DFT results

rutile GeO2, 12 GPa by DFT (PBEsol) -> relative volume change -4.589 %
rocksalt ILi by PBE+D3 -> mean atomic volume 26 Å³ per atom [experimental value: volume 27.00 Å³/atom (diffraction)]
tetragonal GePdPt (I-4m2, no. 119) by rVV10 -> formation energy per atom -0.4 eV atom⁻¹
hawleyite (CdS) by DFT (LDA) -> Hill-averaged Poisson ratio 0.376, polycrystalline longitudinal sound velocity 4.295 km/s, speed of sound (shear waves, polycrystal) 1.912 km/s, Debye temperature from elastic wave velocities 222.4 K [experimental value: CdS (P63mc): longitudinal speed of sound 4.47 km/s, transverse speed of sound 1.76 km/s; CdS (hexagonal, P63mc): Poisson's ratio 0.38 (polycrystal, 293 K); CdS (wurtzite, P63mc): Debye temperature 219 K (0 K)]